CaCsH4Rb (No. 63) by HSE06 hybrid DFT → calculated lowest direct bandgap 4.142 eV
BiNbO4 (C2/c), +1.5% biaxial strain in the (010) plane by TM → calculated lowest direct bandgap 2.839 eV [measured: unstrained BiNbO4 (P-1): band gap 3.36 eV (powder, diffuse reflectance)]
KYIn2Cl6 (R3), +4.5% shear strain between [1-100] and [0001] by SCAN → calculated lowest direct bandgap 4.286 eV
Hf3S8Ti (No. 166) by GW (G0W0@r2SCAN) → calculated lowest direct bandgap 1.668 eV
As3Ga2In4P3 (No. 156) by r2SCAN0 → calculated lowest direct bandgap 1.665 eV
C4H6N4O3S2 (No. 2) by r2SCAN+D3(BJ) → calculated lowest direct bandgap 3.638 eV
Bi2O2S3Sr2 (No. 12) by DFT-LDA → calculated lowest direct bandgap 1.483 eV
Bi2O6S (No. 64) by HSE06 hybrid DFT → calculated lowest direct bandgap 2.545 eV, median of the optical transition energies 7.746 eV
F4Ge (No. 15), +3% biaxial strain parallel to (010), zero out-of-plane strain by HSE06+D3 → calculated lowest direct bandgap 8.393 eV, strain energy per atom -0.305 meV/atom, half-trace of the in-plane stress tensor (compression negative) 0.512 GPa
Bi4Br2Ru (No. 87) by DFT-LDA → calculated lowest direct bandgap 0.576 eV
In4P4SeZn (No. 160), +2.4% biaxial strain parallel to (0001), zero out-of-plane strain by HSE06 hybrid DFT (remark: doubtful: the k-mesh, or the interpolation on it, may be too coarse) → calculated lowest direct bandgap 1.165 eV
Al2AsB3P4 (No. 160), (0001)-plane biaxial strain: -2% by HSE06 hybrid DFT → calculated lowest direct bandgap 2.337 eV
orthorhombic Ba2In2O5 by HSE06 hybrid DFT → calculated lowest direct bandgap 2.194 eV [measured: optical gap 2.94 eV (at an unstated temperature, by diffuse reflectance spectroscopy, on a polycrystal)]
Zn2SSe (Cm), +1% uniaxial strain along [100], other dimensions held by HSE06@PBE → calculated lowest direct bandgap 2.639 eV
AlCdCuSe3 (No. 8), lattice fixed to that of CuCdAlS3 by HSE06 hybrid DFT → calculated lowest direct bandgap 1.959 eV
F3InK (No. 148) by DD-PBE0 → calculated lowest direct bandgap 5.809 eV